compound	symmetry	case	method	result	lab value
cubic Ta2MoOs	Fm-3m, no. 225	biaxially strained by -1.5% in the (001) plane	SevenNet-l3i5 (machine-learned potential)	strain-induced change in total energy 3.654 meV per atom; average in-plane stress (tensile positive) -2.341 GPa	-
tetragonal MnFe	P4/nmm, no. 129	-	MEAM (force field)	V/N 12 Å³/atom	-
hexagonal Ru7Si4	P-6m2, no. 187	at the lattice parameters of Ni7Si4	PW91	density of states N(E) averaged over approximately EF ± 0.4 eV 0.861 states/eV per atom	-
hexagonal WMoTe4	P-6m2, no. 187	-	GW (G0W0@PBEsol)	calculated band gap 0.9 eV	-
tetragonal Rb2ClBr	P4mm, no. 99	-	DFT-PBE	effective mass of electrons 0.35 m_0	-
delta-tungsten mononitride	-	ε_biax = +2% in the (0001) plane, all other strains zero	DFT (LDA)	mean nearest-neighbour distance 2.194 angstrom; d_min(N–first shell) 2.194 angstrom; first-shell N bond distance (max.) 2.194 angstrom	-
trigonal HfZrMoN3	P-3m1, no. 164	-	PET-OMat-S (machine-learned potential)	elastic constant C44 176.5 GPa; Poisson's ratio (Hill) 0.340; longitudinal sound speed in the polycrystalline material 6.168 km/s; polycrystalline shear wave velocity 3.040 km/s; θD from elastic constants 453.0 K	-
HfV3O8	Pmmm	on the lattice of TiV3O8	DFT-r2SCAN	density of states N(E) averaged over approximately EF ± 0.4 eV 0.433 states/eV per atom; spin polarization P close to the Fermi level 99.51 %; maximum local spin moment 1.143 μ_B	-
1T-titanium ditelluride	-	biaxially strained by +3% in the (0001) plane	DFT (LDA)	V/N 26 Å³/atom	unstrained TiTe2 (P-3m1): volume 26.76 Å³/atom (diffraction)
ScTaO4	Cmc21	-	SevenNet-0 (machine-learned potential)	lowest zone-centre optic mode frequency (negative when imaginary) 69.37 cm-1	-
TiZrO4	P-4m2	at 3 GPa	GW (G0W0@PBEsol)	calculated direct gap Eg,dir 4.098 eV	TiZrO4 (alloy, Pbcn) at ambient pressure: band gap 3.65 eV (diffuse reflectance at room temperature)
Li4AgF5	I4/mmm	-	vdW-DF-cx	hole effective mass mh* harmonically averaged over directions 1.020 m_0	-
tetragonal Pb3HfTi2O9	P4mm, no. 99	-	DFT-r2SCAN	calculated direct gap Eg,dir 3.161 eV	-
monoclinic dilead molybdate	C2/m, no. 12	-	HSE06@PBE	calculated band gap 4.0 eV	band gap 4.25 eV (single crystal, optical absorption edge)
trigonal Mo4SSe4Te3	P3m1, no. 156	biaxially strained by +2% in the (0001) plane	PBE+D3(BJ)	εzz (z normal to the (0001) plane) -0.884 %	-
Sn3GeS4Se4	P-3m1	-	GLLB-SC	effective mass of electrons 0.63 m_0	-
V2TlO5	Pmn21	-	DFT-r2SCAN	net spin moment 0.1 μB/atom	-
tetragonal SZO	-	[001] axis strained uniaxially by +0.8%	BLYP	V/N 15 Å³/atom	unstrained SrZrO3 (Pnma): volume 13.79 Å³/atom (diffraction)
hexagonal silicon dioxide	P6_422, no. 181	biaxially strained by -1.2% in the (11-20) plane	PBE0@PBE	calculated band gap 8.3 eV	unstrained SiO2 (phase not stated): band gap 9.0 eV (indirect)
orthorhombic CoMnB2	Amm2, no. 38	-	DFT-PBE	V/N 8 Å³/atom	-
tetragonal CoNi2Si6	I4/mmm, no. 139	[100] axis strained uniaxially by +2%	DFT-PBE	V/N 13 Å³/atom	-
MnO2	P42nm	-0.5% uniaxial strain along [110]	PBE0	maximum local spin moment 2.533 μ_B	unstrained MnO2 (P42/mnm): ordered moment 2.34 μB (for Mn)
orthorhombic K2AuAs	Cmcm, no. 63	biaxially strained by -2% in the (001) plane	DFT-PBEsol	first-shell Au bond distance (max.) 2.487 angstrom; εzz (z normal to the (001) plane) 1.937 %	-
rhombohedral antimony triiodide	-	biaxially strained by +0.5% in the (0001) plane	PBE+D3(BJ)	lowest zone-centre optic mode frequency (negative when imaginary) 36.01 cm-1; ε∞ (isotropic average) 7.507; isotropically averaged refractive index n(λ → ∞) 2.740; double refraction (ne − no) -0.332	unstrained SbI3 (R-3): electronic permittivity 5.3 (in the basal plane), refractive index 2.78 (at 589 nm, 298 K), size of the birefringence 0.46 (single crystal, at 700 nm, 295 K, uniaxial negative)